Simulation summary

MgZn3O4 (Amm2) / PBEsol on HSE06 bands + spin-orbit coupling / direction-averaged μ_e at 300 K 282.8 cm²/Vs
GaS (No. 160) / PBEsol on HSE06 bands + spin-orbit coupling (remark: doubtful: differences from other cells or methods may come from unequal k-meshes, smearings or other settings) / direction-averaged μ_e at 300 K 92.47 cm²/Vs / basal-plane electron mobility at 300 K 96.81 cm²/Vs / electron mobility (∥ c, 300 K) 83.80 cm²/Vs / one-third of the trace of the hole mobility tensor at 300 K 67.09 cm²/Vs / in-plane (ab) hole mobility at 300 K 21.11 cm²/Vs / c-axis μ_p at 300 K 159.1 cm²/Vs; vs experiment: GaS (P63/mmc): electron mobility 12 cm²/(V s) (Hall mobility), electron mobility 25 cm²/(V s) (single crystal, 298 K, Hall mobility, n-type, under illumination, photo-Hall effect), hole mobility 80 cm²/(V s), hole mobility 5 cm²/(V s) (single crystal, 298 K, Hall mobility, p-type, under illumination, photo-Hall effect)
RuAsP (No. 31), (001) biaxial strain, ε = +3% / PBEsol on HSE06 bands + spin-orbit coupling / direction-averaged μ_e at 300 K 90.63 cm²/Vs / mean electron mobility in the plane of strain at 300 K 112.1 cm²/Vs / electron mobility perpendicular to the strained plane at 300 K 47.62 cm²/Vs / one-third of the trace of the hole mobility tensor at 300 K 390.4 cm²/Vs / in-plane averaged hole mobility μ_h (strained plane, T = 300 K) 273.1 cm²/Vs / out-of-plane hole mobility at 300 K (normal to the strain plane) 625.2 cm²/Vs
ordered Hf0.5Zr0.5S2 (No. 164), (0001) biaxial strain, ε = +2.25% / PBEsol on HSE06 bands + spin-orbit coupling / direction-averaged μ_e at 300 K 12.34 cm²/Vs / mean electron mobility in the plane of strain at 300 K 18.08 cm²/Vs / electron mobility perpendicular to the strained plane at 300 K 0.851 cm²/Vs / one-third of the trace of the hole mobility tensor at 300 K 21.50 cm²/Vs / in-plane averaged hole mobility μ_h (strained plane, T = 300 K) 9.356 cm²/Vs / out-of-plane hole mobility at 300 K (normal to the strain plane) 45.78 cm²/Vs
zincblende GaN (No. 216), (001) biaxial strain, ε = -1.6% / PBEsol on HSE06 bands + spin-orbit coupling / direction-averaged μ_e at 300 K 2033 cm²/Vs / mean electron mobility in the plane of strain at 300 K 2044 cm²/Vs / electron mobility perpendicular to the strained plane at 300 K 2009 cm²/Vs / one-third of the trace of the hole mobility tensor at 300 K 139.6 cm²/Vs / in-plane averaged hole mobility μ_h (strained plane, T = 300 K) 150.4 cm²/Vs / out-of-plane hole mobility at 300 K (normal to the strain plane) 117.9 cm²/Vs; vs experiment: unstrained GaN (zincblende, F-43m): hole mobility 350 cm²/(V s) (300 K); unstrained GaN (β, F-43m): electron mobility 760 cm²/(V s) (300 K, Hall mobility, relatively pure samples)
half-Heusler ScPdSb, (001) biaxial strain, ε = +1.5% / PBEsol on HSE06 bands + spin-orbit coupling / direction-averaged μ_e at 300 K 116.4 cm²/Vs / mean electron mobility in the plane of strain at 300 K 159.1 cm²/Vs / electron mobility perpendicular to the strained plane at 300 K 30.90 cm²/Vs / one-third of the trace of the hole mobility tensor at 300 K 803.3 cm²/Vs / in-plane averaged hole mobility μ_h (strained plane, T = 300 K) 843.9 cm²/Vs / out-of-plane hole mobility at 300 K (normal to the strain plane) 722.2 cm²/Vs
ZnSnP2 (No. 115), (001) biaxial strain, ε = +2% / PBEsol on HSE06 bands + spin-orbit coupling (remark: doubtful) / direction-averaged μ_e at 300 K 1283 cm²/Vs / mean electron mobility in the plane of strain at 300 K 1324 cm²/Vs / electron mobility perpendicular to the strained plane at 300 K 1202 cm²/Vs / one-third of the trace of the hole mobility tensor at 300 K 205.0 cm²/Vs / in-plane averaged hole mobility μ_h (strained plane, T = 300 K) 184.4 cm²/Vs / out-of-plane hole mobility at 300 K (normal to the strain plane) 246.1 cm²/Vs; vs experiment: unstrained ZnSnP2 (I-42d): hole mobility 55 cm²/(V s) (295 K)
SiC (No. 187), at 4 GPa / PBEsol on HSE06 bands + spin-orbit coupling / direction-averaged μ_e at 300 K 235.7 cm²/Vs / basal-plane electron mobility at 300 K 296.9 cm²/Vs / electron mobility (∥ c, 300 K) 113.3 cm²/Vs / one-third of the trace of the hole mobility tensor at 300 K 77.31 cm²/Vs / in-plane (ab) hole mobility at 300 K 86.75 cm²/Vs / c-axis μ_p at 300 K 58.42 cm²/Vs; vs experiment: SiC (4H) at ambient pressure: hole mobility 120 cm²/(V s) (300 K, maximum); SiC (4H, P63mc): electron mobility 1000 cm²/(V s) (298 K, undoped), electron mobility 1000 cm²/(V s) (along c, 298 K, light doping, 1e14 cm-3), hole mobility 115 cm²/(V s) (along c, 298 K, light doping, 1e14 cm-3); SiC (4H, P63mc) at ambient pressure: electron mobility 1000 cm²/(V s) (in the basal plane), hole mobility 120 cm²/(V s) (in the basal plane, 298 K)
B3N2P (No. 119), at 6 GPa / PBEsol on HSE06 bands + spin-orbit coupling / direction-averaged μ_e at 300 K 546.8 cm²/Vs / basal-plane electron mobility at 300 K 505.2 cm²/Vs / electron mobility (∥ c, 300 K) 629.8 cm²/Vs / one-third of the trace of the hole mobility tensor at 300 K 181.5 cm²/Vs / in-plane (ab) hole mobility at 300 K 226.8 cm²/Vs / c-axis μ_p at 300 K 91.02 cm²/Vs
BeZnSn2N4 (No. 82) / PBEsol on HSE06 bands + spin-orbit coupling / direction-averaged μ_e at 300 K 1406 cm²/Vs / basal-plane electron mobility at 300 K 1469 cm²/Vs / electron mobility (∥ c, 300 K) 1279 cm²/Vs / one-third of the trace of the hole mobility tensor at 300 K 96.88 cm²/Vs / in-plane (ab) hole mobility at 300 K 101.5 cm²/Vs / c-axis μ_p at 300 K 87.65 cm²/Vs
InAlPSb (No. 25), (001) biaxial strain, ε = -2% / PBEsol on HSE06 bands + spin-orbit coupling / direction-averaged μ_e at 300 K 1251 cm²/Vs / mean electron mobility in the plane of strain at 300 K 1228 cm²/Vs / electron mobility perpendicular to the strained plane at 300 K 1297 cm²/Vs / one-third of the trace of the hole mobility tensor at 300 K 446.2 cm²/Vs / in-plane averaged hole mobility μ_h (strained plane, T = 300 K) 523.3 cm²/Vs / out-of-plane hole mobility at 300 K (normal to the strain plane) 291.9 cm²/Vs
GeSi5 (No. 156) / PBEsol on HSE06 bands + spin-orbit coupling (remark: doubtful) / direction-averaged μ_e at 300 K 1402 cm²/Vs / basal-plane electron mobility at 300 K 1424 cm²/Vs / electron mobility (∥ c, 300 K) 1358 cm²/Vs / mean electron mobility in the plane of strain at 300 K 1424 cm²/Vs / electron mobility perpendicular to the strained plane at 300 K 1358 cm²/Vs
ordered ZnSe0.5Te0.5 (No. 160) / PBEsol on HSE06 bands + spin-orbit coupling / direction-averaged μ_e at 300 K 764.5 cm²/Vs / basal-plane electron mobility at 300 K 748.2 cm²/Vs / electron mobility (∥ c, 300 K) 797.0 cm²/Vs / one-third of the trace of the hole mobility tensor at 300 K 170.8 cm²/Vs / in-plane (ab) hole mobility at 300 K 233.1 cm²/Vs / c-axis μ_p at 300 K 46.02 cm²/Vs
B3 BeS / PBEsol on HSE06 bands + spin-orbit coupling / direction-averaged μ_e at 300 K 507.8 cm²/Vs / mean electron mobility in the plane of strain at 300 K 507.8 cm²/Vs / electron mobility perpendicular to the strained plane at 300 K 507.8 cm²/Vs / one-third of the trace of the hole mobility tensor at 300 K 138.3 cm²/Vs / in-plane averaged hole mobility μ_h (strained plane, T = 300 K) 138.3 cm²/Vs / out-of-plane hole mobility at 300 K (normal to the strain plane) 138.3 cm²/Vs
ordered GeSe0.5Te0.5 (No. 160), (0001) biaxial strain, ε = +3% / PBEsol on HSE06 bands + spin-orbit coupling / direction-averaged μ_e at 300 K 177.3 cm²/Vs / mean electron mobility in the plane of strain at 300 K 156.7 cm²/Vs / electron mobility perpendicular to the strained plane at 300 K 218.5 cm²/Vs / one-third of the trace of the hole mobility tensor at 300 K 114.8 cm²/Vs / in-plane averaged hole mobility μ_h (strained plane, T = 300 K) 142.3 cm²/Vs / out-of-plane hole mobility at 300 K (normal to the strain plane) 59.80 cm²/Vs
InGa2N3 (No. 119), [001] axis strained uniaxially by +3% / PBEsol on HSE06 bands + spin-orbit coupling / direction-averaged μ_e at 300 K 2388 cm²/Vs / electron mobility parallel to the applied stress at 300 K 2440 cm²/Vs / mean electron mobility transverse to the applied stress at 300 K 2362 cm²/Vs / one-third of the trace of the hole mobility tensor at 300 K 116.7 cm²/Vs / hole mobility parallel to the applied stress at 300 K 102.3 cm²/Vs / μ_p (⊥ stress, avg., 300 K) 124.0 cm²/Vs; vs experiment: InGa2N3 (alloy, P63mc): electron mobility 30 cm²/(V s) (film, doped, 300 nm, 1.7e+19 carriers per cm³, in the basal plane, 295 K, Hall mobility, mid-infrared optical Hall effect)
IrAlS (No. 31) / PBEsol on HSE06 bands + spin-orbit coupling / direction-averaged μ_e at 300 K 97.74 cm²/Vs / one-third of the trace of the hole mobility tensor at 300 K 180.8 cm²/Vs
ordered Hg0.25Zn0.75S (No. 215) / PBEsol on HSE06 bands + spin-orbit coupling / direction-averaged μ_e at 300 K 384.0 cm²/Vs / one-third of the trace of the hole mobility tensor at 300 K 26.18 cm²/Vs
wurtzite InN (P63mc), +3% uniaxial strain along [1-100] / PBEsol on HSE06 bands + spin-orbit coupling / direction-averaged μ_e at 300 K 6166 cm²/Vs / electron mobility parallel to the applied stress at 300 K 6094 cm²/Vs / mean electron mobility transverse to the applied stress at 300 K 6202 cm²/Vs / one-third of the trace of the hole mobility tensor at 300 K 94.87 cm²/Vs / hole mobility parallel to the applied stress at 300 K 44.60 cm²/Vs / μ_p (⊥ stress, avg., 300 K) 120.0 cm²/Vs; vs experiment: unstrained InN (P63mc): electron mobility 3100 cm²/(V s) (300 K); unstrained InN (wurtzite, P63mc): hole mobility 30 cm²/(V s) (300 K)
chalcopyrite Ga0.5Al0.5P, (001) biaxial strain, ε = +3% / PBEsol on HSE06 bands + spin-orbit coupling / direction-averaged μ_e at 300 K 355.5 cm²/Vs / mean electron mobility in the plane of strain at 300 K 481.1 cm²/Vs / electron mobility perpendicular to the strained plane at 300 K 104.3 cm²/Vs / one-third of the trace of the hole mobility tensor at 300 K 440.0 cm²/Vs / in-plane averaged hole mobility μ_h (strained plane, T = 300 K) 352.0 cm²/Vs / out-of-plane hole mobility at 300 K (normal to the strain plane) 616.0 cm²/Vs
GaAl2P2Sb (No. 119), at 4 GPa / PBEsol on HSE06 bands + spin-orbit coupling / direction-averaged μ_e at 300 K 505.2 cm²/Vs / basal-plane electron mobility at 300 K 683.2 cm²/Vs / electron mobility (∥ c, 300 K) 149.4 cm²/Vs / one-third of the trace of the hole mobility tensor at 300 K 724.3 cm²/Vs / in-plane (ab) hole mobility at 300 K 870.5 cm²/Vs / c-axis μ_p at 300 K 432.0 cm²/Vs
N (No. 71) / PBEsol on HSE06 bands + spin-orbit coupling (remark: doubtful) / direction-averaged μ_e at 300 K 10.01 cm²/Vs
ordered CdSe0.5Te0.5 (No. 160), [0001] axis strained uniaxially by +1% / PBEsol on HSE06 bands + spin-orbit coupling / direction-averaged μ_e at 300 K 948.8 cm²/Vs / electron mobility parallel to the applied stress at 300 K 978.3 cm²/Vs / mean electron mobility transverse to the applied stress at 300 K 934.0 cm²/Vs / one-third of the trace of the hole mobility tensor at 300 K 117.2 cm²/Vs / hole mobility parallel to the applied stress at 300 K 26.05 cm²/Vs / μ_p (⊥ stress, avg., 300 K) 162.8 cm²/Vs
CaMgSe2 (No. 123), (100) biaxial strain, ε = -1.5% / PBEsol on HSE06 bands + spin-orbit coupling (remark: doubtful) / direction-averaged μ_e at 300 K 92.68 cm²/Vs / mean electron mobility in the plane of strain at 300 K 96.86 cm²/Vs / electron mobility perpendicular to the strained plane at 300 K 84.33 cm²/Vs